First-principles data

MACE-MPA-0 (machine-learned potential) predicts that CaCdCo₅Zn₅ [P3m1, #156] has a second-order elastic constant C44 of 37.50 GPa.

Experimentally, unstrained ZrSiS (tetragonal PbFCl-type, P4/nmm) has a highest zone-centre phonon of 347 cm⁻¹ (single crystal, 300 K, Raman spectroscopy). MACE-MPA-0 (machine-learned potential) predicts that ZrSiS (zirconium silicon sulfide) [P4/nmm, #129] (+0.5% biaxial strain in the (001) plane) (remark: without LO-TO splitting) has a highest Γ-point phonon frequency of 325 1/cm.